Simulation summary

PBEsol+D3(BJ) gives CaO4Br2 (space group Ccce, No. 68) (remark: doubtful: it relaxed to a cell whose proportions differ from the given one's by over 8%) a V/N of 14.4 Å3/atom.
r2SCAN meta-GGA gives MoNa3O3F3 (space group R3, No. 146) a V/N of 13.1 Å3/atom. As measured, it has a volume of 13.31 Å³/atom (diffraction).
r2SCAN meta-GGA predicts that half-Heusler NiYSb has a V/N of 21.1 Å3/atom. As measured, it has a volume of 20.96 Å³/atom (diffraction).
r2SCAN+rVV10 gives Mo7Ti (space group P4/mmm, No. 123) (-1% biaxial strain parallel to (001)) a V/N of 15.3 Å3/atom.
rVV10 gives ordered TlGaSe1.5Te0.5 (space group R3m, No. 160) (+1.6% biaxial strain parallel to (0001)) a V/N of 30.9 Å3/atom.
DFT-LDA predicts that CuBO2 (space group I-42d) has a V/N of 7.7 Å3/atom.
PET-OMat-S (machine-learned potential) predicts that MgRhCu2 (space group P4/mmm) has a V/N of 13.6 Å3/atom.
GGA-PBEsol gives CdBeGe2P4 (space group I-4, No. 82) a V/N of 19.6 Å3/atom.